DFT results

At the PET-OMAD-S+D3(BJ) (machine-learned potential) level, ordered GaTe₀.₅Se₀.₅ (P6₃mc, no. 186) shows a shear modulus (Hill average) of 21.38 GPa, a Young's modulus (Hill average) of 53.71 GPa, an elastic constant C11 of 85.15 GPa, an elastic constant C12 of 25.37 GPa, an elastic constant C13 of 15.48 GPa and an elastic constant C33 of 56.74 GPa.

At the MACE-MPA-0 (machine-learned potential) level, NbTlS₃ (Pnma, no. 62) (remark: doubtful: it relaxed to a cell whose proportions differ from the given one's by over 8%) shows a shear modulus (Hill average) of 13.89 GPa, a Young's modulus (Hill average) of 35.85 GPa, a Poisson's ratio (Hill average) of 0.290, a longitudinal speed of sound in a polycrystal of 2.940 km/s, a transverse speed of sound in a polycrystal of 1.598 km/s and an elastic Debye temperature of 183.9 K.

According to SevenNet-l3i5 (machine-learned potential), TiCrN2 (Pmm2) has a shear modulus (Hill average) of 141.9 GPa, a Young's modulus (Hill average) of 369.8 GPa, a Poisson's ratio (Hill average) of 0.302, a longitudinal speed of sound in a polycrystal of 9.149 km/s, a transverse speed of sound in a polycrystal of 4.868 km/s and an elastic Debye temperature of 782.5 K.

According to MACE-MPA-0 (machine-learned potential), LiTi2Te4 (Fd-3m) has a shear modulus (Hill average) of 11.93 GPa, a Young's modulus (Hill average) of 32.69 GPa, an elastic constant C11 of 53.34 GPa, an elastic constant C12 of 36.20 GPa and an elastic constant C44 of 14.89 GPa.

At the EAM (force field) level, Cu3Au-type Au₃Pd shows a shear modulus (Hill average) of 33.57 GPa, a Young's modulus (Hill average) of 94.60 GPa, an elastic constant C11 of 198.1 GPa, an elastic constant C12 of 161.5 GPa, an elastic constant C44 of 50.34 GPa and a Poisson's ratio (Hill average) of 0.409.

According to DFT (PBE), ordered AlP₀.₅As₀.₅ (P3m1, no. 156) (at the lattice parameters of Ga₂PAs) has a shear modulus (Hill average) of 41.98 GPa, a Young's modulus (Hill average) of 105.8 GPa, an elastic constant C11 of 135.5 GPa, an elastic constant C12 of 49.22 GPa and an elastic constant C13 of 34.47 GPa.

At the MACE-MPA-0 (machine-learned potential) level, ZnSiO₃ (C2/m, no. 12) shows a shear modulus (Hill average) of 53.54 GPa, a Young's modulus (Hill average) of 145.0 GPa, a Poisson's ratio (Hill average) of 0.354, a longitudinal speed of sound in a polycrystal of 7.062 km/s, a transverse speed of sound in a polycrystal of 3.357 km/s and an elastic Debye temperature of 523.8 K.

At the SevenNet-l3i5 (machine-learned potential) level, BaMgOSe (Pm) shows a shear modulus (Hill average) of 10.29 GPa and a Young's modulus (Hill average) of 28.24 GPa.

At the DFT-LDA level, YIn2N3 (P-3m1) shows a shear modulus (Hill average) of 99.17 GPa, a Young's modulus (Hill average) of 252.6 GPa, an elastic constant C11 of 345.1 GPa, an elastic constant C12 of 118.5 GPa and an elastic constant C13 of 104.8 GPa.

According to PET-MAD-S 1.6 (machine-learned potential), cubic spinel In₂ZnO₄ has a shear modulus (Hill average) of 61.76 GPa, a Young's modulus (Hill average) of 163.4 GPa, an elastic constant C11 of 216.0 GPa, an elastic constant C12 of 122.5 GPa, an elastic constant C44 of 74.41 GPa and a Poisson's ratio (Hill average) of 0.323.

At the PET-MAD-S 1.6 (machine-learned potential) level, Sn2Ge3Si3 (Cm) shows a shear modulus (Hill average) of 37.07 GPa and a Young's modulus (Hill average) of 93.02 GPa.

According to MACE-MPA-0 (machine-learned potential), Fe2CoNi (Pmmm) has a shear modulus (Hill average) of 50.37 GPa, a Young's modulus (Hill average) of 135.6 GPa, a Poisson's ratio (Hill average) of 0.346, a longitudinal speed of sound in a polycrystal of 5.080 km/s, a transverse speed of sound in a polycrystal of 2.465 km/s and an elastic Debye temperature of 365.5 K.

According to SevenNet-0 (machine-learned potential), CuAgCo₂ (R3m, no. 160) has a shear modulus (Hill average) of 34.47 GPa, a Young's modulus (Hill average) of 94.35 GPa, an elastic constant C11 of 239.0 GPa, an elastic constant C12 of 145.9 GPa, an elastic constant C13 of 50.60 GPa and an elastic constant C33 of 162.8 GPa.

At the DFT-LDA level, ordered Al₀.₇₅In₀.₂₅N (Pm3̄m, no. 221) shows a shear modulus (Hill average) of 177.1 GPa, a Young's modulus (Hill average) of 429.1 GPa, an elastic constant C11 of 404.1 GPa, an elastic constant C12 of 169.5 GPa and an elastic constant C44 of 233.4 GPa.

At the MACE-MPA-0 (machine-learned potential) level, beta-Co shows a shear modulus (Hill average) of 105.5 GPa, a Young's modulus (Hill average) of 270.3 GPa, an elastic constant C11 of 292.6 GPa, an elastic constant C12 of 162.8 GPa, an elastic constant C44 of 146.1 GPa and a Poisson's ratio (Hill average) of 0.281. Measurements on it find a Young's modulus of 199.7 GPa (β (fcc), 298 K), a C11 of 225 GPa (298 K), a C12 of 160 GPa (298 K), a C44 of 92 GPa (298 K) and a Poisson's ratio of 0.337 (β (fcc), 298 K). Measurements on Co (hcp (A3), P63/mmc) find a shear modulus of 79.92 GPa.

At the SevenNet-0 (machine-learned potential) level, In₆P₃AsSb₂ (Pm, no. 6) shows a shear modulus (Hill average) of 15.52 GPa, a Young's modulus (Hill average) of 41.49 GPa, a Poisson's ratio (Hill average) of 0.337, a Vickers hardness (empirical estimate) of 2.343 GPa, a longitudinal speed of sound in a polycrystal of 3.532 km/s and a transverse speed of sound in a polycrystal of 1.752 km/s.